Simulation summary

compound  space group  system  experimental value  functional  volume per atom [Å³ per atom]
alpha-quartz SiO₂  P3₁21  -  volume 12.56 Å³/atom (diffraction)  PBE  13.4
Ge1 Hf1 O8 Pb1 Si1  P2  -  -  PBE  11.0
Zn3As2S2Cl8  C2/m  at 2 GPa  -  SevenNet-l3i5 (machine-learned potential)  22.5
Co1 Cu1 Ti2  P4/mmm  biaxially strained by +2% in the (100) plane  -  SevenNet-0 (machine-learned potential)  13.6